Computed values

Formula  Space group  Method  Result  expt.
NdCoGe3  I4mm  r2SCAN  incompressibility 106 GPa  -
ZrHfBa2O6  Fm-3m  r2SCAN  incompressibility 167 GPa  -
RuMnBa4O8  Cmmm  r²SCAN+U shifted to the HSE06 gap  calculated onset–gap separation (E_onset − E_gap) 0.12 eV; threshold energy for direct absorption of 10 per micrometer 2.79 eV; direct optical absorption coefficient α at λ = 589 nm 1.1 per μm; photovoltaic efficiency limit of a 0.5 μm film from direct optical transitions 15.4 %  -
Hf2MgSc2  P-3m1  r2SCAN  Fermi-level density of states g(EF) in the presence of SOC 0.66 per eV per atom; E_coh with spin-orbit coupling 4.34 eV/atom  -
SrTlSeBr  R3m  r²SCAN+rVV10 shifted to the HSE06 gap  threshold energy for direct absorption of 1 per micrometer 3.31 eV; calculated onset–gap separation (E_onset − E_gap) 0.23 eV; threshold energy for direct absorption of 10 per micrometer 3.88 eV; direct optical absorption coefficient α at λ = 589 nm 0.00 per μm; photovoltaic efficiency limit of a 0.5 μm film from direct optical transitions 2.3 %  -
Y8Pd2Pt  C2/m  r2SCAN  Pd-site Vzz -9.97 ×10²¹ V/m²; electric field gradient asymmetry η at the palladium nucleus 0.58; magnitude of CQ(Pd) 159 MHz; highest NQR transition frequency for Pd 45.2 MHz  -
Ga4Au3PtBa2  P-4m2  r2SCAN  free-carrier plasma frequency 4.46 eV; rms band velocity at the Fermi level 5.93 ×10⁵ m/s; λ × ρ0 15.7 ×10⁻¹⁶ Ω m²; smallest principal plasma frequency 3.23 eV; maximum Drude plasma frequency 4.96 eV; ρλ along the most favorable axis 12.5 ×10⁻¹⁶ Ω m²  -
FeNaK2Cl6  Fm-3m  r²SCAN+U+rVV10  convex hull distance ΔE_hull 7 meV atom⁻¹; crystal density 2.43 g/cm^3  -
Au6Ca5Ba  P2/m  r2SCAN  maximum ρλ over the transport axes 13.5 ×10⁻¹⁶ Ω m²  -
NiNbZrP  P21/m  r2SCAN  mean atoms-in-molecules (AIM) basin volume for Zr 14.1 Å³; mean atoms-in-molecules (AIM) basin volume for Nb 15.2 Å³; mean atoms-in-molecules (AIM) basin volume for Ni 14.7 Å³; mean atoms-in-molecules (AIM) basin volume for P 18.1 Å³  -
Al7Zn2Mo2  C2/m  r2SCAN  density of electronic states at εF 0.37 per eV per atom  -
In2Ag9Ca3  Immm  r2SCAN  optical reflectivity R at 450 nm 71 %; optical reflectivity R at 550 nm 78 %; optical reflectivity R at 633 nm 79 %; optical reflectivity R at 650 nm 79 %  -
Zn3IrNi6  P21/m  r2SCAN  calculated energy gap including spin-orbit interaction 0.00 eV  -
Ta3Se4  C2/m  r2SCAN  distance between the nearest tantalum and selenium atoms 2.57 Å  -
GaCuTlF6  C2  r²SCAN+U  onset of opposite-spin states below the top of the valence band 0.01 eV; E_CBM(opposite spin) − E_CBM 2.43 eV  -
Al2MgSe4  R-3m  r²SCAN+rVV10  slope of Eg versus pressure 77.7 meV/GPa; calculated slope of Eg versus the natural logarithm of volume -2.61 eV; calculated direct band gap deformation potential ∂Eg,dir/∂ln V -2.61 eV; K 33.6 GPa  -
La8PSe4S3  R-3m  r²SCAN+rVV10  mean atoms-in-molecules (AIM) basin volume for La 23.0 Å³; mean atoms-in-molecules (AIM) basin volume for P 31.1 Å³; mean atoms-in-molecules (AIM) basin volume for Se 33.0 Å³; mean atoms-in-molecules (AIM) basin volume for S 28.2 Å³  -
C3H8CoN2O6  P212121  r²SCAN+U+rVV10  net spin moment 0.00 μB per atom  -
Y3Gd2S6  C2/m  r2SCAN  net spin moment 0.00 μB per atom  -
tricobalt boride (Co3B)  Pnma  r2SCAN  average volume per atom 9.2 Å³/atom  volume 9.54 Å³/atom (diffraction)
Cs2KLaF6  P21/c  r²SCAN shifted to the HSE06 gap  long-wavelength refractive index 1.47; high-frequency relative permittivity 2.17; n at 589 nm 1.48; optical birefringence (λ → ∞) 0.002; birefringence value (Δn) at λ = 589 nm 0.002; Vd 82  -
MnTa2S5  Cmcm  r²SCAN+rVV10  average volume per atom 20.6 Å³/atom  -
Ga3RhY3Ge2  P-62m  r2SCAN  average volume per atom 19.5 Å³/atom  -
Ba2CrF6  Cmce  r²SCAN+U  Curie temperature (Tc) 35 K; magnetic transition temperature (MFA) 83 K; paramagnetic Curie temperature θp 83 K; spin-wave bandwidth 21 meV  -
NiGa2Cl8  C2/c  r²SCAN+U+rVV10  convex hull distance ΔE_hull 0.0 meV atom⁻¹; crystal density 2.97 g/cm^3  -
Cu2MgSnSe4  Pmn21  r2SCAN  C11 91.4 GPa; C12 45.6 GPa; C13 35.9 GPa; C22 89.0 GPa; C23 38.4 GPa; C33 108 GPa  -
Hf2Pd3Hg  P4mm  r2SCAN  average Bader charge of Hf 1.77 e; average Bader charge of Pd -0.95 e; average Bader charge of Hg -0.70 e  -
Ru2GeAs  Pmc21  r2SCAN  CIELAB lightness L* 75; CIELAB a* 1; color parameter b* 2; C* value in CIELAB color space 2  -
CeCm5N6  C2/m  r2SCAN  average volume per atom 15.9 Å³/atom  -
Au2Sb  Cmcm  r2SCAN  Fermi-level density of states g(EF) in the presence of SOC 0.38 per eV per atom  -
InNi2Dy4Ge4  C2/m  r2SCAN  real relative permittivity (n² − k²) at 633 nm 5.6; imaginary permittivity ε″ at 633 nm 21  -
CdCaRb2Br6  P21/c  r²SCAN+rVV10  Rb-site Vzz 1.25 ×10²¹ V/m²; electric field gradient asymmetry η at the rubidium nucleus 0.94; magnitude of CQ(Rb) 4.03 MHz; highest NQR transition frequency for Rb 2.30 MHz; Ca-site Vzz 0.26 ×10²¹ V/m²; electric field gradient asymmetry η at the calcium nucleus 0.72  -